Simulation summary

Formula, Symmetry, System, measured, Method, Remark, Result
hexagonal CoAg, "P-6m2, no. 187", -, -, PBE, -, magnetic moment 0.8 μ_B/atom
trigonal Li₂CoO₂F, "P-3m1, no. 164", -, -, PBE+U, -, magnetic moment 0.0 μ_B/atom
tetragonal Ta₃Ga₂, "P4/mbm, no. 127", -2% (110) biaxial strain, -, PET-OMat-S (machine-learned potential), -, "strain energy 14.97 meV per atom; average in-plane normal stress (+ tensile, − compressive) -7.389 GPa"
orthorhombic PtPd₂Ni₃Si₃, "Amm2, no. 38", sheared by +3.38% between the [010] and [001] axes, -, RPBE, -, density of electronic states g(E) within roughly 0.2 eV on either side of the Fermi level 0.251 states/eV per atom
hexagonal Fe₂CoNi, "P-6m2, no. 187", -, -, PBEsol, -, density of electronic states g(E) within roughly 0.2 eV on either side of the Fermi level 1.438 states/eV per atom; mean magnitude of the group velocity on the Fermi surface 2.177 10⁵ m/s; spin polarization near the Fermi level -6.04 %; maximum atom-resolved spin moment 2.039 μ_B
rock-salt VC, -, -, -, PBE, without LO-TO splitting, highest Γ-point phonon frequency 540 cm^-1
tetragonal Sr₂SnNbO₆, "P4/mmm, no. 123", pressure: 9 GPa, -, PBEsol, -, density of electronic states g(E) within roughly 0.2 eV on either side of the Fermi level 0.315 states/eV per atom
MoS2, -, sheet, -, RPBE, -, theoretical energy gap 1.5 eV
hexagonal RuGe, "P6₃/mmc, no. 194", optimized from the NiAs prototype, -, SCAN, doubtful: it includes the strain energy of another functional's geometry, formation energy from the elements -0.2 eV/atom
monoclinic TaNb₂AsO₁₀, "Pm, no. 6", pressure: 2.5 GPa, -, RPBE, -, electron effective mass 0.99 mₑ
cubic HfFeSe, "F-43m, no. 216", +1.2% axial strain in the [111] direction, -, LDA, doubtful: it includes the strain energy of another functional's geometry, strain energy 2.902 meV per atom
trigonal Cd₃SeTe₂, "P3m1, no. 156", +2% axial strain in the [0001] direction, -, r²SCAN, -, a 4.510 angstrom; unit cell dimension c 22.73 angstrom; ρ 5.568 g/cc; mean distance to the closest neighbouring atom 2.757 angstrom; distance from tellurium to the closest atom in its first coordination shell 2.818 angstrom; largest Te–ligand distance in the first coordination shell 2.866 angstrom
rhombohedral Ag₂BiPO₆, "R3, no. 146", "uniaxial ε_[0001] = +2.4%, ε⊥ = 0", -, LDA, -, theoretical energy gap 0.0 eV
monoclinic Pb₃ZrTi₂O₉, "Pm, no. 6", -1.6% axial strain in the [001] direction, -, PBEsol, -, largest Ti–ligand distance in the first coordination shell 2.242 angstrom; average Poisson strain 0.586 %
rhombohedral CsTlPb₂F₆, "R3, no. 146", +0.5% (0001) biaxial strain, -, PBE0@PBE, -, theoretical energy gap 5.3 eV
cubic BaSrHf₂O₆, "Fm-3m, no. 225", -, -, PBEsol, -, a 8.252 angstrom; ρ 8.012 g/cc; mean distance to the closest neighbouring atom 2.234 angstrom; distance from oxygen to the closest atom in its first coordination shell 2.063 angstrom; largest O–ligand distance in the first coordination shell 2.063 angstrom
tetragonal Pb₂SSe, "P4/nmm, no. 129", sheared by +0.75% between the [100] and [001] axes, -, rVV10, -, min. optical phonon freq. at Γ (imag. as negative) 16.04 cm^-1
rutile TiO₂, -, -2% axial strain in the [001] direction, "unstrained TiO2 (rutile, P42/mnm): band gap 3.03 eV (bulk)", GFN1-xTB (tight binding), -, theoretical energy gap 1.5 eV
CsICl2, R-3m, +3% shear strain between [0001] and [1-100], -, PBEsol, -, min. optical phonon freq. at Γ (imag. as negative) 41.52 cm^-1
rhombohedral Ge₄Te₃Se, "R3m, no. 160", -, -, PBEsol, -, modulus of rigidity (Hill average) 30.50 GPa; VRH Young's modulus 73.99 GPa; single-crystal elastic constant C11 98.59 GPa; single-crystal elastic constant C12 20.37 GPa; single-crystal elastic constant C13 28.06 GPa; single-crystal elastic constant C33 51.06 GPa
Zr2GeSiO8, I-4, +0.8% uniaxial strain along [100], -, PET-OMat-S (machine-learned potential), -, strain energy 0.554 meV per atom; longitudinal stress in uniaxial tension (+) or compression (−) 2.174 GPa
HgSnMgO3, Pmm2, at 12 GPa, -, r²SCAN, -, cell volume per atom 13 Å3/atom
tetragonal BaTiO₃, "P4mm, no. 99", "under biaxial strain of +3% in the (110) plane, other dimensions fixed", "unstrained BaTiO3 (P4mm): highest zone-centre phonon 515 cm⁻¹ (single crystal, Raman)", rigid-ion Morse (force field), doubtful; without LO-TO splitting, highest Γ-point phonon frequency 616 cm^-1
ZrGeO4, P-421m, -, -, PBEsol, -, theoretical energy gap 2.2 eV
YHfFe2Co2, Imm2, -, -, PBEsol, -, density of electronic states g(E) within roughly 0.2 eV on either side of the Fermi level 0.932 states/eV per atom; spin polarization near the Fermi level -38.02 %; maximum atom-resolved spin moment 2.008 μ_B
WMoSe₄, -, freestanding sheet, -, PBEsol, -, a 3.269 angstrom; b-axis length 5.663 angstrom; mean distance to the closest neighbouring atom 2.518 angstrom; thickness d from the bottommost to the topmost atom 3.337 angstrom
TiN, -, -3% (001) biaxial strain, -, MEAM (force field), -, min. optical phonon freq. at Γ (imag. as negative) 464.4 cm^-1
monoclinic Ta₃W₄Ag, "Pm, no. 6", -, -, EAM (force field), -, cell volume per atom 17 Å3/atom
rhombohedral HgMgSeTe, "R3m, no. 160", -, -, CHGNet 0.3.0+D3(BJ) (machine-learned potential), doubtful: it relaxed to a cell whose proportions differ from the given one's by over 8%, cell volume per atom 30 Å3/atom
HfSeTe, -, "freestanding sheet, +1.2% in-plane biaxial strain", -, RPBE, -, strain energy 2.697 meV per atom; average in-plane stress (tensile positive) 0.805 N/m
Ba4CaZr5O15, Cmmm, -, -, MACE-MPA-0 (machine-learned potential), -, formation energy from the elements -3.3 eV/atom
trigonal GaAlN₂, "P3m1, no. 156", -1.6% (11-20) biaxial strain, "Al0.5Ga0.5N (alloy, P63mc): electronic permittivity 4.4 (film, in the basal plane, infrared ellipsometry)", PBE, -, min. optical phonon freq. at Γ (imag. as negative) 114.7 cm^-1; mean electronic dielectric constant ε∞ 5.127; long-wavelength refractive index n∞ averaged over polarisation directions 2.264